When C<sub>2</sub>H<sub>9</sub>N<sub>11</sub>O<sub>8</sub> in C2/c, #15 is calculated with PET-OMAD-S+D3(BJ) (machine-learned potential), the volume is 8.9 Å³/atom. When C2H9N11O8 (C2/c) is measured, the volume is 9.46 Å³/atom (298 K, diffraction).
We ran PET-MAD-S 1.6 (machine-learned potential) on V<sub>5</sub>Se<sub>4</sub> in I4/m, #87 ((001)-plane biaxial strain: +2.25%) and found that its volume is 16.3 Å³/atom.
When KRhCl<sub>6</sub> in R-3, #148 is calculated with SevenNet-0 (machine-learned potential) (remark: doubtful: it relaxed to a cell whose proportions differ from the given one's by over 8%), the volume is 28.9 Å³/atom.
We ran PBEsol on Sc3S in Cmcm (+1.5% uniaxial strain along [010]) and found that its volume is 19.4 Å³/atom.
We ran r²SCAN+D3(BJ) on C<sub>8</sub>H<sub>10</sub> in P2<sub>1</sub>/c, #14 and found that its volume is 8.5 Å³/atom. Experimentally, it has a volume of 9.18 Å³/atom (160 K, diffraction).
We ran LDA on Ti<sub>3</sub>Sn in Pm-3m, #221 ((110)-plane biaxial strain: +1.2%) and found that its volume is 17.1 Å³/atom.
We ran PBEsol on YMnTiSn<sub>2</sub> in I-4m2, #119 (remark: doubtful) and found that its volume is 21.0 Å³/atom.
We ran PET-OMat-S (machine-learned potential) on MnSnPAs in I212121 (remark: not the ground state; doubtful: it relaxed to a cell whose proportions differ from the given one's by over 8%) and found that its volume is 25.5 Å³/atom.
We ran PBEsol on CaH<sub>2</sub> in P4<sub>2</sub>/mnm, #136 and found that its volume is 15.2 Å³/atom. Measurements on CaH2 (Pnma) find a volume of 12.23 Å³/atom (293 K, diffraction).
When MgLuCu2 in Amm2 is calculated with r2SCAN, the volume is 18.3 Å³/atom.
We ran PET-MAD-S 1.6 (machine-learned potential) on Sc5SbTe4 in Immm and found that its volume is 25.5 Å³/atom.
When Y<sub>3</sub>Ni<sub>2</sub>MnAl<sub>3</sub> in P-62m, #189 ((0001)-plane biaxial strain: -1.5%) is calculated with PBEsol, the volume is 17.9 Å³/atom.
We ran r2SCAN on In<sub>2</sub>O in P-3m1, #164 and found that its volume is 20.5 Å³/atom.
We ran PBEsol on Fe<sub>7</sub>Ni<sub>5</sub> in Pmm2, #25 and found that its volume is 10.9 Å³/atom.
We ran PBEsol on CsBe<sub>4</sub>As<sub>3</sub> in P4/mmm, #123 and found that its volume is 18.3 Å³/atom.
We ran MS1 on MoCr<sub>4</sub>Al in F-43m, #216 (+0.75% [110] uniaxial strain) and found that its volume is 12.5 Å³/atom.
When NaTi<sub>2</sub>Cl<sub>6</sub> in P-31m, #162 is calculated with SevenNet-0 (machine-learned potential), the volume is 24.3 Å³/atom.
We ran HSE06+D3 on Hf<sub>2</sub>Sn<sub>3</sub>S<sub>2</sub>Se<sub>8</sub> in P3m1, #156 ((0001)-plane biaxial strain: +3%) and found that its volume is 26.7 Å³/atom.
We ran HSE06 on Zr<sub>2</sub>TaVGe<sub>2</sub> in Immm, #71 and found that its volume is 17.6 Å³/atom.
We ran r2SCAN on Zr<sub>9</sub>Pd<sub>11</sub> in I4/m, #87 (pressure: 4 GPa) and found that its volume is 18.0 Å³/atom.
We ran rev-vdW-DF2 on GeAs2Te4 in R-3m (+0.5% biaxial strain in the (0001) plane) and found that its volume is 27.9 Å³/atom.
We ran r2SCAN on ordered CdSn<sub>0.5</sub>Si<sub>0.5</sub>As<sub>2</sub> in I-42m, #121 and found that its volume is 26.1 Å³/atom.
When L12 Fe<sub>3</sub>Al is calculated with EAM (force field), the volume is 13.4 Å³/atom.
We ran MACE-MPA-0 (machine-learned potential) on Ti<sub>7</sub>Sn in I4/mmm, #139 and found that its volume is 17.6 Å³/atom.
We ran rVV10 on VSn<sub>3</sub>S<sub>7</sub>Se in P3m1, #156 ((0001)-plane biaxial strain: -1%) and found that its volume is 22.5 Å³/atom.
When KAl2TaO6 in R-3 is calculated with BEEF-vdW, the volume is 12.5 Å³/atom.
We ran mBEEF on InAlWSe<sub>6</sub> in P-31c, #163 and found that its volume is 23.6 Å³/atom.
When Pd<sub>5</sub>Bi in Cmme, #67 is calculated with PBEsol, the volume is 16.0 Å³/atom.
We ran HSE06 on monoclinic ZnWO<sub>4</sub> ((010)-plane biaxial strain: -1%) and found that its volume is 11.0 Å³/atom. As measured, unstrained ZnWO4 (P2/c) has a volume of 11.07 Å³/atom (293 K, diffraction).
We ran PET-OMat-S (machine-learned potential) on Mn2CuIn in F-43m and found that its volume is 15.0 Å³/atom.
We ran r2SCAN on Y<sub>5</sub>CoPd<sub>4</sub> in P4/mmm, #123 and found that its volume is 21.1 Å³/atom.
We ran HISS on CaHgZnSi<sub>2</sub> in I-4m2, #119 and found that its volume is 19.9 Å³/atom.